Calculated properties

At the PET-MAD-S 1.6 (machine-learned potential) level, B2 Ga2 P3 Sb1 (R3m) shows an energy of formation of -0.2 eV per atom.
At the PET-OMAD-S (machine-learned potential) level, Au1 Ba2 N1 (R3m) shows an energy of formation of -0.5 eV per atom.
At the LDA level, Ca2Au2Ag2Si3Ge (C2) (remark: doubtful: it includes the strain energy of another functional's geometry) shows an energy of formation of -0.5 eV per atom.
At the rMS-RPBEl level, Bi1 Cu2 La1 O2 Se2 (P4mm) shows an energy of formation of -1.2 eV per atom.
According to MACE-MPA-0 (machine-learned potential), SrLaPt2Zn2 (P-3m1) has an energy of formation of -0.8 eV per atom.
According to LDA, Ag2 Al1 In5 (I4/mmm) (remark: doubtful: it includes the strain energy of another functional's geometry) has an energy of formation of 0.1 eV per atom.
According to r2SCAN+D3(BJ)-ATM, Cs1 F2 Fr2 H1 (C2/m) (remark: doubtful: it includes the strain energy of another functional's geometry) has an energy of formation of -2.0 eV per atom.
According to HSE06, Cu2 S2 Se2 Ti1 Zn1 (Fmm2) has an energy of formation of -0.8 eV per atom.
At the r2SCAN level, Cd1 Cr1 F6 Ga1 (P312) shows an energy of formation of -2.5 eV per atom.
At the r2SCAN level, V2Ti2CN (Pm) shows an energy of formation of -1.0 eV per atom.
According to MACE-MPA-0 (machine-learned potential), Cd1 Cl6 P1 Tl1 (P312) has an energy of formation of -0.9 eV per atom.
At the HSE06 level, MgTi4SnC2 (P-6m2) (remark: doubtful: it includes the strain energy of another functional's geometry) shows an energy of formation of -0.7 eV per atom.
At the PBEsol level, C2 Mo1 Ta1 (R3m) shows an energy of formation of -0.3 eV per atom.
At the r2SCAN level, Cu1 La2 (Pnnm) shows an energy of formation of 0.1 eV per atom.
At the SevenNet-l3i5+D3(BJ) (machine-learned potential) level, Au3 F2 H4 Li3 (Cm) shows an energy of formation of -0.7 eV per atom.
According to vdW-DF3-opt1, As1 Ca1 Cl1 Mg1 (R$\bar{3}$m) has an energy of formation of -1.6 eV per atom.
At the optPBE-vdW level, Au1 Cs1 H3 (I4/mmm) shows an energy of formation of -0.2 eV per atom.
According to SevenNet-l3i5 (machine-learned potential), Ca1 Ge1 Pt2 Si1 (I4mm) has an energy of formation of -0.8 eV per atom.
At the LDA level, Mn1 Te4 Zn3 (P$\bar{4}$2m) (remark: doubtful: it includes the strain energy of another functional's geometry) shows an energy of formation of -0.3 eV per atom.
According to PET-OMat-S (machine-learned potential), Cd1 Pb1 S3 Sn1 (P3m1) has an energy of formation of -0.5 eV per atom.
At the PBEsol level, In1 N1 Sn3 (Pm$\bar{3}$m) shows an energy of formation of 0.3 eV per atom.
At the PET-OMat-S (machine-learned potential) level, K1 P1 S1 Se1 (Cc) shows an energy of formation of -0.6 eV per atom.
At the PBEsol level, Ni1 V1 (P4/mmm) shows an energy of formation of -0.2 eV per atom.
According to PBEsol, CoSi2 (Cmce) has an energy of formation of -0.6 eV per atom. Experimentally, CoSi2 (Fm-3m) has a formation enthalpy of -98.7 kJ/mol (powder, 298 K, Knudsen effusion mass spectrometry).
According to r2SCAN, Al1 Mg1 Pd2 (Fm$\bar{3}$m) has an energy of formation of -0.8 eV per atom.
According to PET-OMat-S (machine-learned potential), C5 Nb2 Si2 Ti1 (R3m) has an energy of formation of 0.1 eV per atom.
At the WC level, SrMg4Sc (F-43m) shows an energy of formation of 0.0 eV per atom.
According to r2SCAN, Ti4GeC2P (P-6m2) has an energy of formation of -1.0 eV per atom.
At the LDA level, Ge4 Si3 Sn1 (P3m1) shows an energy of formation of 0.1 eV per atom.
According to HSE06, B4 Ca2 Co4 N1 O1 (Cmmm) has an energy of formation of -0.6 eV per atom.
At the MACE-MPA-0 (machine-learned potential) level, NiPtPd8Bi2 (C2/m) shows an energy of formation of -0.1 eV per atom.
According to r2SCAN, Hg2 Mg2 Se3 Te1 (Fmm2) has an energy of formation of -0.8 eV per atom.